DFT results

MgZn₂O₃ (space group P3m1), on the lattice of CdZn2O3 | GGA-PBEsol | ΘD (elastic): 470.0 K
TaSnS₄, ultrathin sheet | GGA-PBEsol | near-Fermi-level density of states (DOS, window half-width ≈ 0.2 eV): 0.414 states/eV per atom
Mg₇Ti (space group P-6m2), +1.5% biaxial strain in the (0001) plane | SevenNet-l3i5 (machine-learned potential) | energy relative to the unstrained structure: 2.421 meV atom⁻¹ | average in-plane normal stress (+ tensile, − compressive): 1.153 GPa
YTaO₄ (space group P-4m2) | GW (G0W0@PBE) | calculated minimum vertical band gap: 4.230 eV; vs experimental value: YTaO4 (C2/c): band gap = 5.0 eV (transmittance)
CuCo7 (space group Cmm2) | GGA-PBE | E_form: 0.07 eV per atom
HgGeSbBi (space group R3m) | PET-OMAD-S (machine-learned potential) | lowest q = 0 optical phonon frequency ν_opt (minus sign if imaginary): 19.78 cm-1
LaYAl₂O₆ (space group P-3m1) | MACE-MPA-0 (machine-learned potential) | incompressibility: 148 GPa
TiSiC2 (space group R3m) | AM05 | hole conductivity effective mass (directional harmonic mean): 1.394 m₀
IrPtGe₂ (space group Pmn2₁) | DFT-LDA | near-Fermi-level density of states (DOS, window half-width ≈ 0.2 eV): 0.155 states/eV per atom
cubic perovskite PbTiO₃, started as Pm-3m | GGA-PBE | E_form: -2.30 eV per atom; vs experimental value: PbTiO3 (macedonite, P4mm): formation enthalpy = -1198.7 kJ/mol, or -2.4847 eV/atom (298.15 K)
anatase TiO₂ (space group I4₁/amd), at 8 GPa | GGA-PBEsol | calculated minimum vertical band gap: 2.430 eV; vs experimental value: TiO2 (anatase, I41/amd) at ambient pressure: smallest direct gap = 3.5 eV
ordered AlP₀.₅Sb₀.₅ (space group R3m) | GGA-PBE | E_form: -0.31 eV per atom
ordered Sn₀.₂₅Si₀.₇₅O₂ (space group Immm) | SevenNet-l3i5 (machine-learned potential) | volume: 9.1 Å3/atom
Li₃Pb (space group Fm-3m) | GGA-PBEsol | near-Fermi-level density of states (DOS, window half-width ≈ 0.2 eV): 0.328 states/eV per atom | average Fermi velocity: 8.259 10⁵ m/s
GeSi3 (space group R3m) | SevenNet-0 (machine-learned potential) | single-crystal elastic constant C44: 36.51 GPa
AuCu3-type ThSn₃ (space group Pm-3m), -3% biaxial strain in the (001) plane | PET-MAD-S 1.6 (machine-learned potential) (remark: without LO-TO splitting) | ω_max(Γ): 149 cm-1
Pd₂AuIn (space group Fm-3m) | RPBE | calculated bandgap: 0.00 eV
SnO (space group Pmn2₁), +1.8% shear strain between [001] and [100] | PBE+D3(BJ) | energy relative to the unstrained structure: 0.447 meV atom⁻¹ | stress in shear: 0.428 GPa
matlockite-type SrFI | GGA-PBEsol | conduction-band effective mass: 0.38 m₀
Cu₆Zn (space group R-3m) | PET-OMat-S (machine-learned potential) | volume: 12.1 Å3/atom
Cs₄WTeO₆ (space group P3), +2.25% shear strain between [1-100] and [11-20] | DFT-LDA (remark: doubtful) | conduction-band effective mass: 3.48 m₀
ordered Ge₀.₅Si₀.₅O₂ (space group Imm2) | GGA-PBE | E_form: -2.03 eV per atom
Tl2BiAsSnS6 (space group P3) | r²SCAN | calculated minimum vertical band gap: 1.411 eV
B2 ScAg (space group Pm-3m) | MACE-MPA-0 (machine-learned potential) | volume: 20.4 Å3/atom; vs experimental value: volume = 19.86 Å³/atom (diffraction)